DFT results

Compound  Space group  Case  measured  Theory  Remark  Result
Ta5Ru6Rh  Immm, orthorhombic  -  -  DFT (PBEsol)  -  heat of formation -0.34 eV per atom
CuSc17Ir6O36  P1, triclinic  -  -  DFT (r2SCAN)  the magnetic order is undecided  maximum magnetic moment on an individual atom 0.57 μ_B; magnetisation μ_0M 0.03 T; E(lowest non-FM order) − E(FM) 0.0 meV per magnetic atom
Rh2Pt5  C2/m, monoclinic  -  -  DFT (r2SCAN)  -  heat of formation -0.02 eV per atom
(110) La3InO6 surface  Cmc21, orthorhombic  -  -  band alignment in G0W0 (on r2SCAN's bands)  -  E_CBM − E(H⁺/H₂) at pH 7 (G0W0, vacuum energy scale) 2.44 eV; hole driving force for water oxidation (G0W0, pH 7) 1.02 eV; limiting overpotential available for splitting neutral water at the most stable facet from one-shot GW 1.02 eV
(10-10) Ti4SiN3 surface  P63/mmc, hexagonal  -  -  learned potential, on a structure that it relaxed and DFT didn't  -  CO adsorption energy from a machine learning potential (structure relaxed with that potential, not DFT) -0.89 eV
La2B4O9  P-1, triclinic  -  -  r2SCAN+U ΔSCF, scaled to measurement  -  estimated E_abs (Ce³⁺, lowest 4f→5d) 4.05 eV
orthorhombic Y2Mo3O12  Pbcn  (100) surface  -  DFT (r2SCAN)  -  ionization potential (IP) 8.22 eV
(01-18) InAsTe3 surface  R3m, rhombohedral  -  -  r2SCAN+rVV10  -  surface energy per unit area 0.33 J/m2
HfB12  Fm-3m, cubic  -  -  DFT (r2SCAN)  -  mean atomic volume 7.7 Å3/atom
CaCd15Zn16Se32  I-4m2  -  -  HSEsol  -  calculated VBM–CBM gap 1.82 eV
Na2Mg5InSn2  I4/mmm, tetragonal  -  -  DFT (r2SCAN)  -  bulk elastic modulus 30 GPa
(041) SmGaSb2 surface  C2221, orthorhombic  -  -  r2SCAN+rVV10  -  surface energy per unit area 0.89 J/m2
BiNbO4  Pnna, orthorhombic  -  band gap = 3.08 eV (powder, diffuse reflectance)  DD-RSH-CAM with spin-orbit coupling  -  calculated VBM–CBM gap 4.75 eV
chalcopyrite AgAlS2  I-42d  -  -  DFT (r2SCAN)  -  bulk elastic modulus 70 GPa
(110) Ti3Ge surface  P42/n, tetragonal  -  -  RPBE  -  adsorption energy of atomic nitrogen at the GGA-RPBE level -1.80 eV
ZrNiIr  Imma  -  -  DFT (PBEsol)  -  crystallographic density D_x 12.65 g cm⁻³; decomposition energy (negative if stable) 35 meV per atom; N(E_F) 1.11 per eV per atom
(11-23) Zr4O surface  R-3, rhombohedral  -  -  DFT (PBEsol)  -  surface energy per unit area 1.94 J/m2
Sr2Ti3O8  C2/m, monoclinic  -  -  DFT (r2SCAN)  -  mean atomic volume 13.3 Å3/atom
(0001) hcp Zn surface  -  -  work function = 4.26 eV ((0001) face, photoelectric)  DFT (r2SCAN)  -  workfunction 4.10 eV
YMoC2  Pnma  -  -  DFT (PBEsol)  -  bulk elastic modulus 213 GPa
(0001) Pd3Tl2Se2 surface  R-3m, rhombohedral  -  -  the study of adsorption in HSE06 (starting from r2SCAN's structures)  -  HSE06 adsorption energy of OH 1.06 eV; adsorption energy E_ads of O at the HSE06 level 2.37 eV; difference in adsorption energy (O minus OH) at the HSE06 level 1.31 eV
YHf3N4  P63/mmc, hexagonal  He in an interstitial position  -  DFT (r2SCAN)  -  binding energy of an extra helium atom to the host lattice -2.54 eV; volume occupied by a single inserted He atom 3.8 Å^3; change in total cell magnetisation on addition of one helium atom 0.00 μ_B
Ni4B3  Pnma  (100) surface, no spin  -  DFT (PBEsol)  -  surface energy per unit area 2.69 J/m2
CuZn2AlO4  I-42m, tetragonal  -  -  DFT (r2SCAN)  -  crystallographic density D_x 5.23 g cm⁻³; decomposition energy (negative if stable) 126 meV per atom; cohesive energy of the solid 4.58 eV per atom